How well do first-principles methods describe K2Cr3O10 (P21/c)?

Volume. Calculations give 15.98 Å³/atom with DFT-r2SCAN. In the lab it is 16.40 Å³/atom (diffraction) and 15.84 Å³/atom (diffraction).